Computed values

GaInO3 [C2/m] / PBEsol / formation energy -1.7 eV/atom
InGaS3 [R32] / HSE06@PBE / theoretical smallest direct gap 1.552 eV; vs experiment: InGaS3 (P61): band gap 2.73 eV (imaging spectroscopic ellipsometry)
ordered Sn0.25Si0.25Ge0.5 [R3m], biaxially strained by -3% in the (0001) plane, cell otherwise fixed / PBEsol / density of states within about 0.2 eV of the Fermi level 0.107 states/eV per atom / energy relative to the unstrained cell 23.98 meV/atom / mean in-plane stress, positive in tension -5.273 GPa
AlTaO4 [P-4m2], external pressure of 8 GPa / PBE / change in volume -3.978 %